Computed values

- tetragonal Pb4CdS3Se2 [I4/mmm, tetragonal], under uniaxial strain of +1.2% in the [001] direction: PBEsol (remark: doubtful: the gap is so narrow that the bands may be crossed or inverted) calculated smallest direct gap 0.362 eV
- monoclinic Zn2CdHg4STe6 [Cm, monoclinic]: r2SCAN volume 31.8 Å³ per atom
- rhombohedral BaLa2Ir [R-3m, rhombohedral]: PBEsol density of states within about 0.2 eV of the Fermi level 0.914 states/eV per atom
- tetragonal RhAu3Cu4 [I4/mmm, tetragonal]: HISS calculated band gap 0.00 eV
- monoclinic PbPtO4 [P2/m, monoclinic]: WC energy of formation -0.72 eV per atom
- cubic SnSe2 [Fd-3m, cubic]: PBEsol volume 26.4 Å³ per atom [observed: SnSe2 (P-3m1): volume = 25.74 Å³/atom (diffraction)]
- hexagonal Mn3SnGe2 [P6/mmm, hexagonal]: SevenNet-0 (machine-learned potential) shear modulus (Hill average) 44.83 GPa, Young's modulus (Hill average) 118.5 GPa, elastic constant C11 162.1 GPa, elastic constant C12 70.27 GPa, elastic constant C13 88.24 GPa, elastic constant C33 180.8 GPa
- orthorhombic Ba2Mg6Si2Ge [Imm2, orthorhombic]: HSE06 density of states within about 0.4 eV of the Fermi level 0.305 states/eV per atom